Crystal, Symmetry, Case, Functional, Remark, Result, observed
MgCd2STe2, Cm, "(010) surface, 6.6 Å film", HISS+SOC, -, calculated bandgap 2.97 eV, -
Ga6N5P, "R3, No. 146", "V_N[0] defect (site 1 of 3), 24-atom simulation cell", DFT-HSE06, -, calculated maximum gap around the Fermi energy 0.974 eV; calculated energy of the lowest unoccupied state relative to the highest occupied state 0.467 eV; net spin magnetisation per cell 1 Bohr magnetons; largest local magnetic moment (spin contribution) 0.092 Bohr magnetons, -
Mg3S2Te, "Cm, No. 8", -, DFT-PBEsol, -, cell volume per atom 25.7 Å^3/atom, -
C49 TiSi2, Cmcm, -, DFT-r2SCAN, -, calculated bandgap 0.00 eV, "band gap 0 eV (C49, metallic, no gap)"
OsO2Cl2, "I4/mmm, No. 139", "2D sheet, 3L", HISS, -, calculated bandgap 0.00 eV, -
In2Ba3O5Se, "P4/mmm, No. 123", "Cu_i[0] defect, 33-atom simulation cell", DFT-PBEsol, -, largest host-atom relaxation distance 0.638 angstrom, -
MgAu6Ag, P-6m2, "neutral H interstitial, 24-atom cell, from the pure elements", DFT-HSE06, doubtful: it includes the strain energy of another functional's geometry, formation energy 0.95 eV, -
TmCrO4, I41/amd, -, DFT-r2SCAN, doubtful, cell volume per atom 12.9 Å^3/atom, volume 12.74 Å³/atom (diffraction)